| compound | space group | system | method | remark | result | measured |
|---|---|---|---|---|---|---|
| KScSTe | R3m | (11-20) surface, 6.1 Å film | DFT (PBE) | - | calculated Eg 1.1 eV | - |
| Sn2GeSi | R3m | (11-20) surface, 4.2 Å film, hydrogen-capped | MACE-MPA-0 (machine-learned potential) | - | surface formation energy with respect to the bulk and H2 molecules 0.143 J/m2 | - |
| monoclinic ZrO2 | P21/c | (010) surface, 10.4 Å film | DFT-LDA | - | calculated minimum direct energy gap 2.058 eV | bulk ZrO2 (monoclinic, P21/c): smallest direct gap 5.3 eV (electron energy loss spectroscopy) |
| SrSnSe2 (11-20) | R-3m | 6.6 Å slab | DFT (PBEsol) | doubtful: the gap is so narrow that the bands may be crossed or inverted | calculated Eg 0.0 eV | - |
| γ′-AlCo3 | - | - | DFT (PBE) | - | ΔEf -0.2 eV/atom | - |
| lanthanum tantalate (LaTaO4) | P2/c | (010) surface, 17.0 Å slab | DFT (PBEsol) | - | surface energy per unit area 0.7 J/m2 | - |
| BiSb3Se2Te4 | Pm | - | MACE-MPA-0+D3(BJ) (machine-learned potential) | - | lowest zone-center optical phonon frequency (negative if imaginary) 48.26 1/cm | - |
| Ti4AlC2As | P-6m2 | - | optB88-vdW | - | average DOS within approximately ±0.4 eV of the Fermi level 0.518 states/eV per atom | - |
| Mg3ZnO4 | R-3m | (11-20) surface, 4.5 Å film | MACE-MPA-0+D3(BJ) (machine-learned potential) | - | surface energy per unit area 2.4 J/m2 | - |
| niobium (Nb) | - | (110) surface, 13.8 Å slab | optB86b-vdW | - | WF 4.7 eV | work function 4.63 eV ((110) face) |
| Ga2Al2BiAs3 | Fmm2 | - | DFT (PBE) | - | hole effective mass (harmonic mean over directions) 0.070 m0 | - |
| Tl3Cl2I | P-6m2 | - | DFT-LDA | - | hole effective mass (harmonic mean over directions) 0.397 m0 | - |
| lithium tetraiodogallate (LiGaI4) | P-4m2 | - | PBE+D3(BJ) | - | calculated Eg 0.0 eV | - |
| hexagonal molybdenum phosphide (11-20) | - | 6.4 Å slab | DFT (PBE) | - | average DOS within approximately ±0.2 eV of the Fermi level 0.753 states/eV per atom | - |
| LiCuO | I4/mmm | - | DFT (PBEsol) | - | ΔEf -1.2 eV/atom | formation enthalpy -391.9 kJ/mol (powder, 298 K, oxide melt drop solution calorimetry) |
| HfMoN2 (11-20) | P-6m2 | 5.9 Å slab | DFT (PBEsol) | - | WF 4.0 eV | - |
| cubic SrTiO3 | Pm-3m | neutral O vacancy, 40-atom cell, from the pure elements | DFT (PBEsol) | doubtful: it includes the strain energy of another functional's geometry | defect formation enthalpy ΔHf 5.3 eV | - |
| alpha-SnO | P4/nmm | sheet, 3 layers | PBE+D3(BJ) | - | cleaving energy 0.6 J/m2 | - |
| Hf2NbMoN4 | P-6m2 | neutral V_N (next to 3 Hf and 3 Nb), cell size N_atoms = 32 | DFT (PBE) | - | average DOS within approximately ±0.4 eV of the Fermi level 0.468 states/eV per atom | - |
| SnPb2GeSe4 | P4/mmm | - | DFT-LDA | - | bulk modulus 60 GPa | - |
| α-silicon nitride | - | Ga_Si (site 2 of 2), 1/12 substitution | DFT (PBE) | - | a 7.903 Å; unit cell dimension c 5.664 Å; average nearest-neighbor distance at the 4-coordinate dopant site 1.892 Å; volumetric strain based on volume per atom 2.425 % | - |
| CrOCl | Pmmn | sheet, 2 layers | HSE06 hybrid DFT | - | EA 4.2 eV | - |
| alpha-MoB2 | P6/mmm | (11-20) surface, 6.0 Å film | vdW-DF-cx | doubtful: it includes the strain energy of another functional's geometry | surface energy per unit area 2.7 J/m2 | - |
| TaMoSe4 | Cm | - | PBE+D3(BJ) | - | ΔEf -0.7 eV/atom | - |
| MgS | P63mc | (10-10) surface, 3.5 Å film | DFT (PBEsol) | - | surface energy per unit area 0.5 J/m2 | - |
| Sb2STe2 | - | neutral V_Sb (6-fold site) in a sheet, 35 atoms per supercell, pure elements as reference | DFT (PBEsol) | - | defect formation enthalpy ΔHf 1.6 eV | - |
| cubic barium ruthenate | - | - | DFT (PBE) | - | average DOS within approximately ±0.4 eV of the Fermi level 0.533 states/eV per atom; spin polarization around the Fermi energy -4.80 %; largest on-site spin moment 1.089 μB | - |
| TaWS4 | P-6m2 | neutral S vacancy (next to 3 W), 24-atom cell, from the pure elements | DFT (PBE) | doubtful: it includes the strain energy of another functional's geometry | defect formation enthalpy ΔHf 3.3 eV | - |
| Sc2Ge2Te5 | P-3m1 | Sb_Te (next to 6 Ge), 1/20 substitution | DFT-LDA | doubtful: it includes the strain energy of another functional's geometry | substitution energy 0.6 eV | - |
| Ir2Co3 | Immm | - | BLYP | - | calculated Eg 0.0 eV | - |
| ScInAl2N4 | I-4 | Y_Sc, 1/4 substitution | DFT (PBEsol) | - | a 4.719 Å; unit cell dimension c 9.073 Å; average nearest-neighbor distance at the 4-coordinate dopant site 2.207 Å; volumetric strain based on volume per atom 1.497 % | - |
| ferric oxide (Fe2O3) | R-3c | (0001) surface, 6.6 Å slab | SevenNet-0 (machine-learned potential) | - | surface energy per unit area 1.0 J/m2 | Fe2O3 (R-3c): mean surface energy 1.357 J/m² |